Calculated properties

We ran PBEsol on the (100) surface plane of MoNi in P4/nmm (11.0 Å slab) and found that its work function is 4.17 eV. We ran SevenNet-l3i5 (machine-learned potential) on Zr_Hf× (site 3 of 4) in MgHf2Zr in Pmm2 (supercell size: 24 atoms, reference: pure elements) and found that its formation energy is -0.01 eV. We ran PBEsol on the (11-20) surface plane of ordered Cd0.5Zn0.5Te in R3m (4.5 Å slab) (remark: doubtful: it includes the strain energy of another functional's geometry) and found that its surface energy is 0.31 J/m2. When GdLi in Pm-3m is calculated with PW91, the mean Fermi velocity is 3.653 10⁵ m/s and the largest spin moment on one atom is 8.084 μB. We ran AM05 on B substituting for C in magnesite (MgCO3) in R-3c (25% B) and found that its net spin moment of the cell is 1 μB and its largest spin moment on one atom is 0.298 μB. When a 2D sheet of PbO-type FeTe (number of layers: 3) is calculated with rev-vdW-DF2, the work function is 4.53 eV. When FeTe (P4/nmm) is measured, the work function is 4.43 eV (film, 10 layers, (001) face, UPS). We ran LDA on the (111) surface of Nb in Im-3m (6.6 Å film) and found that its surface energy is 2.75 J/m2. In the lab, Nb (Im-3m) shows a mean surface energy of 2.1 J/m² (high temperature, printed temperature unit doubtful). When a sheet of Sb2Se3 in Pnma (2 layers) is calculated with HSE06@PBE, the electron affinity is 4.05 eV. Measurements on Sb2Se3 (Pnma) find an electron affinity of 4.15 eV.